Computed values

Within r2SCAN+rVV10, Tl4HgI2Cl4 (space group P4/mnc, tetragonal) is found to have a net magnetization of 0.00 Bohr magnetons per atom. Within DFT (r2SCAN), LiAsTe2 (space group Cc, monoclinic) is found to have a net magnetization of 0.00 Bohr magnetons per atom. TlSbP2Se6 (space group P21, monoclinic) was studied in r2SCAN+rVV10, where its calculated minimum direct band gap equals 1.73 eV. When it is measured, the band gap is 1.68 eV (powder, diffuse reflectance). LiAlSnTe4 (space group I-4, tetragonal) was studied in r2SCAN+rVV10, where its calculated Eg equals 0.90 eV. Within DFT (r2SCAN), NbBO4 (space group I41/amd, tetragonal) is found to have a density of 5.23 g/cc, an E_hull (compound itself excluded from the hull) of -46 meV atom⁻¹ and a cohesive energy (E_coh) of 6.76 eV atom⁻¹. In experiments on it, the density is 5.27 g/cm³ (zircon type, X-ray density). YSiB3O8 (space group P212121) was studied in DFT (r2SCAN), where its formation energy equals -2.97 eV atom⁻¹. Within DFT (r2SCAN), YCuZn (space group Imm2, orthorhombic) is found to have a volume per atom of 18.6 Å³/atom. Within isotropic Eliashberg theory in PBEsol, La2In2I (space group P63/mmc) is found to have an isotropic Migdal–Eliashberg critical temperature of 0.0 K. Within PBEsol, for one domain at 0 K, K4Ga3AlSi4O16 (space group I-4, tetragonal) is found to have an absolute c-axis piezoelectric strain coefficient d33 of 0.0 pC/N. beta-lutetium pyrosilicate was studied in DFT (r2SCAN), where its net magnetization equals 0.00 Bohr magnetons per atom. Cs2Nb3Sn5Br (space group P-6m2, hexagonal) was studied in DFT (r2SCAN), where its transport spin polarisation Pt (negative for minority spin) equals 5 %, its minimum plasma energy ħω_p over all directions equals 0.09 eV, its plasma frequency maximized over polarization directions equals 3.97 eV, its resistivity–mean free path product equals 30.9 10⁻¹⁶ Ω m², its resistivity–mean free path product along the most favorable axis equals 20.6 10⁻¹⁶ Ω m² and its rms electron velocity at the Fermi level equals 6.27 10⁵ m/s. Within hybrid DFT (HSE06), dolomite-type MgSn(BO3)2 is found to have a calculated minimum direct band gap of 5.93 eV.